DFT results

Within DFT (r2SCAN), Sc2Zr2Au in I4/mmm, No. 139 is found to have a volume of 21.9 Å³/atom. Within DFT (PBEsol), ordered In0.8Al0.2Sb in I-4, No. 82 is found to have a volume of 33.4 Å³/atom. Within DFT (PBEsol), InB3P2Sb2 in Cmm2, No. 35 is found to have a volume of 18.3 Å³/atom. In experiments on PbS (Fm-3m), the volume is 25.91 Å³/atom (150 K, diffraction). Within r2SCAN+rVV10, galena (lead sulfide) in Fm-3m, No. 225 is found to have a volume of 26.2 Å³/atom. Within hybrid DFT (HSE06), Cs5AgCl4 in I4/mmm (+0.8% uniaxial strain along [001]) is found to have a volume of 46.4 Å³/atom. Within DFT (PBEsol), In3N2P in P3m1, No. 156 (under uniaxial strain of +1% in the [11-20] direction) is found to have a volume of 18.4 Å³/atom. Zr2TiMoN4 in I4/mmm, No. 139 was studied in SevenNet-0 (machine-learned potential), where its volume equals 11.2 Å³/atom. MgPtSi in F-43m, No. 216 was studied in DFT (PBEsol), where its volume equals 17.3 Å³/atom. Within r2SCAN+D3(BJ)-ATM, ordered K0.5Na0.5Mg0.25Zn0.75P in Fmm2, No. 42 (under uniaxial strain of +1% in the [100] direction) is found to have a volume of 21.2 Å³/atom. WRuRhPt in Pmmm, No. 47 was studied in PET-OMAD-S (machine-learned potential), where its volume equals 14.2 Å³/atom. Within DFT (PBEsol), Ta2NbSb in Ama2, No. 40 is found to have a volume of 18.0 Å³/atom. TiPd3Zn2 in P4/mmm was studied in DFT (r2SCAN), where its volume equals 14.4 Å³/atom. Within MACE-MPA-0+D3(BJ) (machine-learned potential), TiZrS3Se in Pm is found to have a volume of 21.3 Å³/atom. TiPt2Se4Te2 in P-3m1, No. 164 was studied in rVV10, where its volume equals 24.0 Å³/atom. Within DFT (r2SCAN), Mg3ZnTe4 in P-43m (+3% biaxial strain in the (111) plane) is found to have a volume of 33.7 Å³/atom. Experimentally, HgSe (F-43m) has a volume of 28.07 Å³/atom (diffraction). mercury selenide in Pnma, No. 62 was studied in PET-OMat-S+D3(BJ) (machine-learned potential), where its volume equals 27.5 Å³/atom. MgIn2SnAs4 in I-42m, No. 121 ((001) in-plane biaxial strain of +1%) was studied in CHGNet 0.3.0 (machine-learned potential), where its volume equals 28.9 Å³/atom. Within DFT (PBEsol), ordered CuIn0.5Ga0.5S2 in I-42m, No. 121 is found to have a volume of 19.5 Å³/atom. Within PET-OMat-S (machine-learned potential), LaPrSc2Pt4Zn2 in C222, No. 21 is found to have a volume of 21.0 Å³/atom. Within PET-OMAD-S (machine-learned potential), La6In2NO in Fm-3m, No. 225 is found to have a volume of 26.1 Å³/atom. MnRu2Bi in Immm was studied in DFT (PBEsol), where its volume equals 15.5 Å³/atom. YLuSbTe in C2/m, No. 12 was studied in GAM, where its volume equals 30.0 Å³/atom. In the lab, unstrained MgAl2O4 (Fd-3m) shows a volume of 9.42 Å³/atom (diffraction). Within OFR2, MgAl2O4 in Cmcm (+1.5% uniaxial strain along [100]) is found to have a volume of 8.6 Å³/atom. Be3Hg2Se3Te2 in Cm, No. 8 was studied in hybrid DFT (HSE06), where its volume equals 23.4 Å³/atom.